DFT results

- TaSiC2 (#156): WC average DOS within approximately ±0.2 eV of the Fermi level 0.487 states/eV per atom, ⟨v_F⟩ 3.317 10⁵ m/s
- RuTiBa2O6 (#225): GGA-PBE density 6.565 g/cm^3, average nearest-neighbor distance ⟨d_NN⟩ 2.178 Å, a 8.071 Å, mean distance between the barium site and the 12 closest atoms 2.853 Å
- K2TaNbS6 (Pmm2): GGA-PBE density 3.539 g/cm^3, average nearest-neighbor distance ⟨d_NN⟩ 2.525 Å, a 4.715 Å, lattice constant b 9.444 Å, lattice parameter c 5.737 Å, avg. 1NN shell distance (S site) 2.384 Å
- wurtzite CdS, +4.5% shear strain between [11-20] and [0001]: MACE-MPA-0+D3(BJ) (machine-learned potential) strain energy per atom 1.629 meV/atom, shearing stress (τ) 0.464 GPa
- Bi2Mg2Ca (#164), +1% biaxial strain in the (0001) plane: HSE06@PBE calculated energy gap 1.02 eV
- ZnCd2SeTe2 (#156), -1.6% biaxial strain in the (10-10) plane: GGA-PBEsol strain energy per atom 3.789 meV/atom, average in-plane stress (tensile positive) -1.175 GPa
- Mo2WNb (#6), +3% biaxial strain in the (001) plane: GGA-PBE a 5.482 Å, lattice constant b 4.662 Å, lattice parameter c 5.397 Å, density 11.48 g/cm^3, average nearest-neighbor distance ⟨d_NN⟩ 2.695 Å, minimum first-shell distance around Nb 2.690 Å
- HgNa2O2 (#139), +2.4% biaxial strain in the (001) plane: PW91 CBM effective mass 0.56 m_0
- ordered Sn0.5Ge0.5S0.5Se0.5 (#26): DFT-LDA hole eff. mass (directional harmonic avg.) 0.450 m_0
- VZrS4, two-dimensional structure: RPBE average DOS within approximately ±0.2 eV of the Fermi level 0.555 states/eV per atom, spin polarization ratio near the Fermi energy 97.06 %, maximum site-projected spin moment 1.229 μB
- Hg2MgS2Se (#156): GGA-PBEsol enthalpy of formation -0.56 eV per atom
- W5Mo2N7 (P-6m2), +2% uniaxial strain along [0001], other dimensions held: GGA-PBEsol average DOS within approximately ±0.4 eV of the Fermi level 0.536 states/eV per atom, strain energy per atom 8.518 meV/atom, stress along the uniaxial loading direction (positive for tension) 13.37 GPa
- Sr2NBr (#166): GGA-PBEsol ε(0) 15.0
- ordered Sn0.5Ge0.5STe0.5Se0.5, two-dimensional structure, +2% uniaxial strain in its plane, at right angles to a shortest lattice vector: GGA-PBE (remark: doubtful) average DOS within approximately ±0.2 eV of the Fermi level 0.249 states/eV per atom
- monoclinic NiP2: GGA-PBEsol volume 14.2 Å3/atom [measured: volume = 14.50 Å³/atom (diffraction)]
- CdCsAs3O6 (#146): mBJ CBM effective mass 1.01 m_0
- ordered W0.25Mo0.75Te2 (#187): rSCAN (remark: doubtful: it includes the strain energy of another functional's geometry) enthalpy of formation -0.26 eV per atom
- L12 Cu3Pd, -4.5% biaxial strain in the (001) plane: revPBE average DOS within approximately ±0.2 eV of the Fermi level 0.346 states/eV per atom, ⟨v_F⟩ 7.195 10⁵ m/s
- InAgAu2 (#187): GGA-PBEsol average DOS within approximately ±0.2 eV of the Fermi level 0.286 states/eV per atom
- NbVO4 (#8): GGA-PBEsol a 12.26 Å, lattice constant b 3.897 Å, lattice parameter c 6.542 Å, density 4.619 g/cm^3, average nearest-neighbor distance ⟨d_NN⟩ 1.884 Å, angle between the a and c axes of the conventional cell 107.0 degrees
- BiY2O2 (#139): DFT-LDA wavenumber of the lowest-lying optical phonon at the Brillouin zone centre (negative if imaginary) 64.28 cm⁻¹
- rock-salt InAs (#225), -0.8% biaxial strain in the (111) plane: DFT-LDA average DOS within approximately ±0.2 eV of the Fermi level 0.536 states/eV per atom, ⟨v_F⟩ 8.859 10⁵ m/s, strain energy per atom 0.972 meV/atom, average in-plane stress (tensile positive) -0.912 GPa
- ZrSe3, two-dimensional structure, +0.8% biaxial strain in its plane: optB86b-vdW calculated smallest direct gap 0.677 eV
- NiFe7 (#12): PET-OMat-S (machine-learned potential) volume 11.5 Å3/atom